First-principles data

Q: What does r2SCAN give for Cu$_{7}$PtAu (Imm2)?
A: The DOS near E$_{F}$ (about ±0.2 eV) is 0.299 states/eV per atom.

Q: What does SevenNet-0 (machine-learned potential) give for PbSnZnTe3 (I4mm) (remark: without LO-TO splitting)?
A: The top zone-centre optical mode is 185 cm-1.

Q: What does r2SCAN+rVV10 give for C$_{7}$H$_{5}$Br$_{2}$NO$_{2}$ (P$\bar{1}$) (-2% [001] uniaxial strain)?
A: The cell volume per atom is 12 A^3/atom.
In the lab, unstrained C7H5Br2NO2 (P-1) shows a volume of 12.35 Å³/atom (293 K, diffraction).

Q: What does r2SCAN give for TiSn$_{3}$S$_{7}$Se (R3m)?
A: The cell volume per atom is 23 A^3/atom.

Task: estimate the LDA result for LiVTe$_{2}$ (P$\bar{6}$m2).
Answer: DOS near E$_{F}$ (about ±0.4 eV) 0.678 states/eV per atom

Task: estimate the PBEsol result for Zn$_{3}$InAlSe$_{6}$ (R3).
Answer: aggregate shear-wave velocity V$_{S}$ 2.112 km/s and θ$_{D}$ from elastic constants 242.2 K

Task: estimate the optB86b-vdW result for Lu$_{2}$C$_{3}$N$_{6}$ (C2/m) (fixed Y$_{2}$C$_{3}$N$_{6}$ cell).
Answer: theoretical lowest direct bandgap 2.687 eV

Task: estimate the r2SCAN result for Mn$_{2}$Co$_{3}$NiAu$_{2}$N (Fmm2) (-2.25% equibiaxial strain in (001), other strain components zero).
Answer: DOS near E$_{F}$ (about ±0.2 eV) 0.523 states/eV per atom, spin polarisation near the Fermi level -29.39 %, highest spin moment of any atom 3.260 μB, E$_{strain}$ 14.71 meV per atom and average of the two in-plane principal stresses (tension taken as positive) -9.375 GPa